Computed values

beta-lutetium pyrosilicate / r2SCAN, quasi-harmonic to first order / linear thermal expansivity α averaged from 300 K to 1000 K using the r2SCAN meta-GGA 3.2 ppm/°C / isochoric temperature derivative of pressure at 300 K from r2SCAN 0.93 MPa/K / linear thermal expansion coefficient along the a axis at 300 K (r2SCAN) 2.9 ppm/°C / axial thermal expansivity along b at T = 300 K from r²SCAN 2.9 ppm/°C / axial thermal expansivity (1/c)(dc/dT) at 300 K from the r2SCAN meta-GGA 0.2 ppm/°C [experimental value: linear thermal expansion coefficient = 5.4 10⁻⁶/K (polycrystal, 295 to 1523 K, dilatometry up to 1250 °C)]
ordered InSb0.25As0.75 (#215) / r2SCAN+rVV10, quasi-harmonic to first order / linear thermal expansivity α averaged from 300 K to 1000 K using the r2SCAN meta-GGA 5.5 ppm/°C / isochoric temperature derivative of pressure at 300 K from r2SCAN 0.86 MPa/K / average Grüneisen parameter at 300 K (r2SCAN) 0.64 / mean linear thermal expansivity at 300 K calculated with r2SCAN including London dispersion 5.2 ppm/°C